Calculated properties

crystal & space group & case & measured & theory & remark & result \\
\hline
alpha-GeTe & - & at 1 GPa & - & B3PW91 & - & theoretical lowest direct bandgap 1.389 eV \\
Laves phase RbBi$_{2}$ & - & - & - & PBEsol & - & atomic volume 35.6 Å³/atom \\
SiC & P3m1, no. 156 & (0001)-plane biaxial strain: -0.75% & unstrained SiC (R3m): volume = 10.33 Å³/atom (diffraction) & PET-OMat-S (machine-learned potential) & - & atomic volume 10.8 Å³/atom \\
RuSe$_{2}$ & Pa$\bar{3}$, no. 205 & - & volume = 17.41 Å³/atom (diffraction) & PBE & - & atomic volume 18.0 Å³/atom \\
Ti2Cd & I4/mmm & - & - & PET-OMAD-S (machine-learned potential) & - & formation energy -0.11 eV atom⁻¹ \\
half-Heusler TiNiSn & - & - & bulk modulus = 124.9 GPa & PET-OMAD-S (machine-learned potential) & - & B$_{0}$ 125 GPa \\
GaBNP & P3m1, no. 156 & (0001)-plane biaxial strain: +1.2% & - & AM05 & - & atomic volume 11.9 Å³/atom \\
B2 RuAl & Pm$\bar{3}$m, no. 221 & (111)-plane biaxial strain: -2.25% & unstrained RuAl (Pm-3m): a = 2.992 Å (diffraction); unstrained RuAl (B2, Pm-3m): density = 7.95 g/cm³ & PBEsol & - & cell parameter a 2.948 Å; density 8.310 g/cm³; average nearest-neighbor distance 2.530 Å; shortest Al nearest-neighbour distance 2.530 Å; maximum first-shell bond length around aluminum 2.619 Å; strain component in the direction normal to (111) 1.639 % \\
D022 TiAl3 & I4/mmm & +1.5% biaxial strain in the (001) plane, other dimensions held & - & EAM (force field) & doubtful: it relaxed to a cell whose proportions differ from the given one's by over 8%; without LO-TO splitting & highest Γ-point phonon frequency 363 cm⁻¹ \\
B2 YCu & - & - & Poisson's ratio = 0.3 (from measured elastic constants); YCu (Pnma): Debye temperature = 260 K (calorimetric, calorimetry 2-80 K) & PET-OMAD-S (machine-learned potential) & - & Poisson's ratio from the Hill-averaged bulk and shear moduli 0.299; polycrystalline longitudinal elastic wave velocity v$_{l}$ 4.312 km/s; S-wave velocity of the polycrystalline material 2.311 km/s; Debye temperature (elastic) 282.7 K \\
TiCl$_{2}$ & Fm$\bar{3}$m, no. 225 & - & - & SevenNet-l3i5 (machine-learned potential) & - & atomic volume 21.0 Å³/atom \\
fluorite-type PtGa$_{2}$ & - & +2.25% shear, axes [110] and [001] & - & PET-OMat-S (machine-learned potential) & - & frequency of the lowest Γ-point optical mode (negative values denote imaginary frequencies) 148.4 cm⁻¹ \\
HfNbC2 & I41/amd & - & - & r2SCAN & - & formation energy -0.93 eV atom⁻¹ \\
Zn$_{2}$SSe & P$\bar{4}$m2, no. 115 & (001)-plane biaxial strain: -2% & - & PBEsol on HSE06 bands with spin–orbit coupling & - & 300 K electron mobility averaged over x, y and z 564.3 cm² V⁻¹ s⁻¹; mean electron mobility in the plane of strain at 300 K 563.2 cm² V⁻¹ s⁻¹; μ$_{e}$,⊥(300 K) along the strain-plane normal 566.6 cm² V⁻¹ s⁻¹; hole mobility μ$_{h}$ at 300 K (averaged over directions) 95.33 cm² V⁻¹ s⁻¹; average hole mobility in the strained plane at 300 K 107.4 cm² V⁻¹ s⁻¹; hole mobility perpendicular to the strained plane at 300 K 71.20 cm² V⁻¹ s⁻¹ \\
RuNiSi$_{2}$ & P4/mmm, no. 123 & - & - & SCAN & - & atomic volume 11.5 Å³/atom \\
WMo$_{2}$Ru & Fm$\bar{3}$m, no. 225 & - & - & PBEsol & - & cell parameter a 6.222 Å; density 13.15 g/cm³; average nearest-neighbor distance 2.694 Å \\